Calculated properties

When a sheet of cesium selenide is calculated with DFT-r2SCAN, the computed energy gap is 1.81 eV. When cesium calcium hydride [Pm-3m, No. 221] (-1% biaxial strain parallel to (111)) is calculated with DFT (LDA), the hole eff. mass (directional harmonic avg.) is 0.663 m0, the strain-induced change in total energy is 0.718 meV/atom and the average in-plane normal stress (+ tensile, − compressive) is -0.651 GPa. We ran DFT-PBE on Cu [Fm-3m] and found that its c$_{44}$ is 78.80 GPa. In experiments on it, the C44 is 75 GPa (single crystal, 300 K). When K$_2$CdF$_2$Cl$_2$ [P4/mmm, No. 123] is calculated with DFT (LDA), the computed minimum direct band gap is 4.049 eV. When HgZn$_3$S$_2$Te$_2$ [P3m1, No. 156] (-0.5% biaxial strain parallel to (0001)) is calculated with DFT-PBEsol, the strain perpendicular to the (0001) plane is 0.318 %. When a sheet of InGa5Te5Se (+0.75% biaxial strain in its plane) is calculated with DFT-PBE, the strain-induced change in total energy is 0.582 meV/atom and the mean normal membrane stress (tension positive) is 0.373 N/m. When ordered Ga$_{0.5}$Al$_{0.5}$P [P3m1, No. 156] (uniaxially strained by +1.6% along [0001]) is calculated with DFT-PBE (remark: without LO-TO splitting), the highest Γ-point phonon frequency is 422 cm^-1. When MgCd$_3$ZnTe$_5$ [Cm, No. 8] (+2% biaxial strain parallel to (001)) is calculated with DFT-r2SCAN, the computed minimum direct band gap is 1.433 eV. When LiNbO2 [P63/mmc] (-1.2% uniaxial strain along [0001]) is calculated with DFT-PBEsol, the computed energy gap is 1.64 eV. When TaNb$_6$C$_7$ [R-3m, No. 166] (uniaxially strained by +3% along [11-20]) is calculated with DFT-PBE, the cell volume per atom is 11.4 Å³/atom. We ran DFT-PBEsol on LaY$_3$N$_4$ [Cmmm, No. 65] and found that its cell volume per atom is 15.3 Å³/atom. When MgScYO$_4$ [Aem2, No. 39] (under an applied pressure of 12 GPa) is calculated with DFT-PBE (remark: doubtful), the hole eff. mass (directional harmonic avg.) is 2.615 m0. We ran MACE-MPA-0 (machine-learned potential) on CdMnO$_2$ [R3m, No. 160] (remark: not the ground state) and found that its Hill shear modulus is 17.56 GPa, its Young's modulus (Voigt–Reuss–Hill average) is 49.51 GPa, its c$_{11}$ is 130.4 GPa, its c$_{12}$ is 74.94 GPa, its c$_{13}$ is 67.55 GPa and its c$_{33}$ is 141.0 GPa. When TiSiC$_2$ [Cm, No. 8] (under an applied pressure of 6 GPa) is calculated with DFT-PBE, the a-axis lattice constant is 36.47 Å, the lattice parameter b is 3.176 Å, the c-axis lattice parameter is 5.549 Å, the ρ is 3.619 g/cm³, the nearest-neighbor distance averaged over all atoms is 1.912 Å and the min. Ti–1NN distance is 1.963 Å. We ran MEAM (force field) on Fe$_5$Co$_3$ [Cmmm, No. 65] (+1.5% biaxial strain parallel to (001)) and found that its strain-induced change in total energy is 5.364 meV/atom and its average in-plane normal stress (+ tensile, − compressive) is 4.833 GPa. When Hf$_4$ZrNbN$_6$ [P3m1, No. 156] (-1.5% biaxial strain parallel to (0001)) is calculated with DFT-r2SCAN, the DOS near E$_F$ (about ±0.4 eV) is 0.300 states/eV per atom and the average in-plane normal stress (+ tensile, − compressive) is -7.599 GPa. We ran GFN1-xTB (tight binding) on In2PAs [P-4m2] (+2.25% uniaxial strain along [001], other dimensions held) and found that its strain-induced change in total energy is 3.255 meV/atom and its stress along the uniaxial loading direction (positive for tension) is 1.687 GPa. When K$_2$PtC$_2$ [P-3m1, No. 164] (uniaxially strained by +2% along [11-20]) is calculated with DFT-PBE, the minimum optical phonon frequency ω$_{min}$ at the Γ point (imaginary modes negative) is 50.73 cm^-1. We ran PET-OMat-S (machine-learned potential) on NaTiNBr [R3m, No. 160] and found that its Hill shear modulus is 35.61 GPa, its Young's modulus (Voigt–Reuss–Hill average) is 90.73 GPa, its c$_{11}$ is 148.5 GPa, its c$_{12}$ is 57.65 GPa, its c$_{13}$ is 24.53 GPa and its c$_{33}$ is 108.5 GPa. When monoclinic barium bismuthate [C2/m, No. 12] (sheared by +4.5% between the [010] and [001] axes) is calculated with RPBE (remark: doubtful), the DOS near E$_F$ (about ±0.2 eV) is 0.085 states/eV per atom. We ran DFT (LDA) on spinel sodium tungstate (+2.4% equibiaxial strain in (001), other strain components zero) and found that its electron effective mass is 0.56 m0. We ran DFT-r2SCAN on a sheet of NbMoSe$_3$Te and found that its DOS near E$_F$ (about ±0.2 eV) is 0.501 states/eV per atom. We ran vdW-DF-C09 on HfPtS$_4$ [P2/m, No. 10] and found that its electron effective mass is 0.43 m0. We ran DFT-PBEsol on ordered Mg$_{0.6}$Zn$_{0.4}$O [R-3m, No. 166] and found that its enthalpy of formation is -2.21 eV per atom. We ran optB86b-vdW on HfTa$_3$Si$_2$Ge$_2$ [Pm, No. 6] and found that its cell volume per atom is 16.4 Å³/atom. When rhombohedral molybdenum disulfide is calculated with GW (G0W0 from PBE), the computed energy gap is 1.36 eV. We ran SevenNet-0 (machine-learned potential) on Sc3AlO6 [R3] and found that its enthalpy of formation is -3.41 eV per atom. When ordered Sn$_{0.5}$Si$_{0.5}$O$_2$ [I4$_1$md, No. 109] is calculated with MACE-MPA-0+D3(BJ) (machine-learned potential), the c$_{44}$ is 107.9 GPa, the ν$_{VRH}$ is 0.320, the polycrystalline longitudinal sound velocity is 7.675 km/s, the S-wave velocity of the polycrystalline material is 3.953 km/s and the Debye temperature from elastic wave velocities is 609.0 K. When Ga3AlAs4 [Pm] (+4.5% shear strain between [001] and [100]) is calculated with DFT-PBE, the nearest-neighbor distance averaged over all atoms is 2.482 Å, the min. Ga–1NN distance is 2.484 Å and the distance from gallium to the furthest atom in its first coordination sphere is 2.510 Å. When SnWO$_5$ [Pm, No. 6] is calculated with DFT-PBEsol, the avg. NN distance at the Sn site (5 neighbors) is 2.044 Å. When AgCuO [Cmme, No. 67] (under an applied pressure of 10 GPa) is calculated with PBE+U, the computed energy gap is 0.00 eV. When Sr2Pd2In [C2/c] (+1.5% biaxial strain in the (100) plane) is calculated with SevenNet-0 (machine-learned potential), the cell volume per atom is 26.7 Å³/atom. Measurements on unstrained Sr2Pd2In (C2/c) find a volume of 25.54 Å³/atom (diffraction).